wurtzite MgSe (#186), (11-20) plane strained biaxially by +1.5% | AM05 | calculated smallest direct gap 2.588 eV [measured: unstrained MgSe (zinc blende, F-43m): band gap = 4.05 eV (300 K)]
ordered In0.4Ga0.6Sb0.4As0.6 (#44) | PBE | ρ 5.273 g/cc | average nearest-neighbor distance 2.612 angstrom | lattice constant a 4.322 angstrom | unit-cell edge length b 4.322 angstrom | c-axis lattice parameter 30.59 angstrom | average distance from the Sb site to its 4 nearest neighbors 2.736 angstrom
KAlSiO4 (P31c), -3% biaxial strain in the (0001) plane, other dimensions held | PBEsol | hole effective mass mh* harmonically averaged over directions 1.828 m₀ | strain-induced change in total energy 11.94 meV per atom | average of the two in-plane principal stresses (tension taken as positive) -4.411 GPa
ordered AlP0.5As0.5 (#160) | PBEsol | static dielectric constant 11.0
K2Si2O5 (#88), (110) plane strained biaxially by -1% | PBE+D3 | calculated band gap Eg 4.64 eV
tetragonal PbTiO3 (P4mm), +3% uniaxial strain along [001] | PBE (remark: doubtful: it relaxed to a cell whose proportions differ from the given one's by over 8%) | volume 14.3 Å³ per atom [measured: unstrained PbTiO3 (P4mm): volume = 12.62 Å³/atom (298 K, diffraction)]
ordered In0.5Sc0.5N (#123) | PBEsol | bulk elastic modulus 194 GPa
Al2BN3, freestanding sheet, in-plane εxx = εyy = -1% | PBEsol | lowest optical phonon frequency at Γ (imaginary shown as negative) 157.9 1/cm
Ti4MoC5 (#166), [0001] axis strained uniaxially by +1.5% | PET-MAD-S 1.6 (machine-learned potential) | volume 10.3 Å³ per atom
WMoCSi (#25), (100) plane strained biaxially by +0.5% | LDA | calculated band gap Eg 0.00 eV
ordered WSe1.25Te0.75 (#8) | r²SCAN+rVV10 (remark: doubtful: it includes the strain energy of another functional's geometry) | ΔEf -0.38 eV/atom
InTl2GaSe4 (P2/m), +1.5% biaxial strain in the (001) plane | PET-OMAD-S (machine-learned potential) | volume 25.6 Å³ per atom
K3S2O (#143), (0001) plane strained biaxially by -1.6% | PBE | hole effective mass mh* harmonically averaged over directions 3.661 m₀ | strain-induced change in total energy 1.896 meV per atom | average of the two in-plane principal stresses (tension taken as positive) -0.639 GPa
cubic ZrO2 (#225) | LDA | volume 10.6 Å³ per atom [measured: volume = 10.99 Å³/atom (diffraction)]
ZnSiN2 (#187) | PBE | volume 10.3 Å³ per atom
Ba2TiPbO6 (#225) | PBEsol | GH 86.37 GPa | E_VRH 216.7 GPa | second-order elastic constant C11 265.6 GPa | second-order elastic constant C12 87.56 GPa | second-order elastic constant C44 84.64 GPa
YTaO4 (#115), P = 7.5 GPa | PBE | volume 11.2 Å³ per atom [measured: YTaO4 (P2/c) at ambient pressure: volume = 12.25 Å³/atom (diffraction)]
Pb2SnTiO6 (#160) | r²SCAN | average electron effective mass 0.99 m₀
ordered AlP0.25As0.75 (#25), fixed Ga4PAs3 cell | r²SCAN | ΘD (elastic) 437.6 K
Li2CaSiO4 (#152), [0001] axis strained uniaxially by +2.4% | rigid-ion Morse (force field) | strain-induced change in total energy 2.462 meV per atom | stress along the uniaxial loading direction (positive for tension) 2.998 GPa
RuCo2Ni (#187) | PET-OMat-S (machine-learned potential) | lowest optical phonon frequency at Γ (imaginary shown as negative) 115.1 1/cm
ordered HgS0.5Te0.25Se0.25 (#115), (110) plane strained biaxially by +3.6% | PBEsol | calculated band gap Eg 0.00 eV
ordered Ba0.5Sr0.5ZrO3 (#38), [010]–[001] shear strain: +3% | PBEsol | strain-induced change in total energy 2.570 meV per atom | shear component of the stress tensor 2.258 GPa
BiSbSe3 (#9) | revPBE (remark: doubtful: it includes the strain energy of another functional's geometry) | ΔEf -0.20 eV/atom